Computed values

When β-gallium nitride(110) surface (9.5 Å thick) is calculated with r2SCAN, the E_vac − E_CBM is 3.97 eV. When GaN (P63mc) is measured, the electron affinity is 4.1 eV (n-type).
When a 2D sheet of GaInSeTe (R3m) (N = 3 layers) is calculated with PBE+D3(BJ) (remark: doubtful), the E_vac − E_CBM is 5.04 eV.
When a sheet of SnPtS4 (P2/m) (1 layer) is calculated with PBE+D3(BJ), the E_vac − E_CBM is 4.86 eV.
We ran PBEsol on AlVLi2O4(100) surface (Pmmn) (10.1 Å thick) and found that its E_vac − E_CBM is 2.40 eV.
We ran PBEsol on cadmium stannate(010) surface (Pbam) (5.0 Å thick) and found that its E_vac − E_CBM is 4.79 eV.
We ran r²SCAN+D3(BJ) on a 2D sheet of magnesium alanate (P-3m1) (1-layer) and found that its E_vac − E_CBM is 2.75 eV.
When the (11-20) surface of Zn2SeS (P3m1) (7.8 Å film) is calculated with r2SCAN, the E_vac − E_CBM is 3.34 eV.
We ran PBEsol on wurtzite cadmium sulfide(11-20) surface (8.3 Å thick) and found that its E_vac − E_CBM is 4.28 eV. Experiment gives CdS (P63mc) an electron affinity of 4.5 eV (n-type).
We ran PBE on a neutral Te-on-Se antisite in a sheet of Sc2SeTe2 (supercell of 35 atoms) and found that its E_vac − E_CBM is 4.89 eV.
When a 2D sheet of Bi2MnSe2Te2 (R-3m) (N = 2 layers) is calculated with PBE, the E_vac − E_CBM is 4.55 eV.
When InScCs2F6(110) surface (Fm-3m) (10.0 Å thick) is calculated with PBE, the E_vac − E_CBM is 2.28 eV.
When a 2D sheet of tin(IV) fluoride (I4/mmm) (N = 2 layers) is calculated with rev-vdW-DF2, the E_vac − E_CBM is 7.37 eV.
We ran HSEsol on a 2D sheet of CuAgI2 (P21/m) (1-layer) and found that its E_vac − E_CBM is 3.02 eV.
We ran PBE+D3(BJ) on a 2D sheet of ordered In0.5Ga0.5S (R3m) (N = 2 layers) (remark: doubtful) and found that its E_vac − E_CBM is 4.30 eV.
When a 2D sheet of indium monosulfide (P63/mmc) (N = 2 layers) is calculated with PBE+D3(BJ), the E_vac − E_CBM is 4.73 eV.
When SnSi2Ge3(11-20) surface (P3m1) (hydrogen-terminated film, 4.0 Å thick) is calculated with WC (remark: doubtful: the step to a band edge, which was taken from another method's bands, may not hold here), the E_vac − E_CBM is 2.75 eV.
When CuPt-ordered Ga0.5Al0.5As(11-20) surface (R3m) (8.0 Å thick) is calculated with PBEsol, the E_vac − E_CBM is 4.21 eV.
When a 2D sheet of 2H-tungsten disulfide (P63/mmc) (N = 5 layers) is calculated with PBE0@PBE, the E_vac − E_CBM is 3.47 eV. In experiments on WS2 (R3m), the electron affinity is 3.62 eV (film, 1 layer, inverse photoemission with UPS).
When the (010) surface of GeSiO4 (Pmn21) (17.3 Å film) is calculated with PBE, the E_vac − E_CBM is 5.23 eV.
When ordered PbS0.5Se0.5(11-20) surface (P3m1) (10.1 Å thick) is calculated with PBEsol, the E_vac − E_CBM is 3.06 eV.
We ran HSE06@PBE on T2-Al2MgC2(10-11) surface (5.2 Å thick) and found that its E_vac − E_CBM is 2.06 eV.
We ran r2SCAN on chalcopyrite cadmium germanium arsenide(110) surface (4.3 Å thick) and found that its E_vac − E_CBM is 4.39 eV.
We ran HSE06@PBE on ZnMgSSe(11-20) surface (R3m) (6.0 Å thick) and found that its E_vac − E_CBM is 3.14 eV.
We ran rev-vdW-DF2 on a 2D sheet of CdI2-type platinum diselenide (1-layer) and found that its E_vac − E_CBM is 4.43 eV.